Calculated properties

- BiPoI (space group P3m1, #156): r2SCAN+rVV10 V/N 39.2 Å3/atom
- Rb2MgBeF6 (space group Fm-3m): PBE V/N 12.6 Å3/atom
- Bi4Si3O12 (space group I-43m): r2SCAN V/N 13.3 Å3/atom [experiment: Bi4Si3O12 (I-43d): volume = 14.32 Å³/atom (diffraction)]
- FeUO₄ (space group I4₁/amd, #141): r2SCAN+U V/N 13.3 Å3/atom [experiment: FeUO4 (Pbcn): volume = 12.42 Å³/atom (diffraction)]
- ScCrC₂ (space group P6₃/mmc, #194): PBE V/N 10.3 Å3/atom
- Ba₂ReO₃N (space group Immm, #71): r2SCAN V/N 15.2 Å3/atom
- Be2(BH4)F3 (space group C2): r2SCAN+rVV10 V/N 9.7 Å3/atom
- Na₃AuSe₂ (space group R-3c, #167): HSEsol V/N 25.5 Å3/atom
- CsTl₂CuF₅ (space group P4/mbm, #127): r2SCAN V/N 19.2 Å3/atom
- (PCl₃)(P₄O₉) (space group Cm, #8): r2SCAN V/N 19.6 Å3/atom
- BaInGaH₂ (space group P3m1, #156): r2SCAN V/N 19.4 Å3/atom
- Hf2SnS5 (space group P3m1): PBE V/N 27.8 Å3/atom